Computed values

ZnTe (space group F-43m) by PBE (remark: doubtful) -> low-frequency dielectric constant 12; vs lab value: static permittivity 10.1 (zincblende, single crystal, clamped)
Tl2SiF6 (space group Fm-3m) by PBEsol -> low-frequency dielectric constant 15
wurtzite AlAs, uniaxially strained by -0.75% along [1-100] by LDA -> low-frequency dielectric constant 11; vs lab value: unstrained AlAs (F-43m): static permittivity 10.06 (300 K, derived from the measured refractive index)
alpha-PbO2-type SnO$_2$ (space group Pbcn), uniaxially strained by -1.5% along [100] by PBEsol -> low-frequency dielectric constant 13; vs lab value: unstrained SnO2 (P42/mnm): static permittivity 9 (ceramic)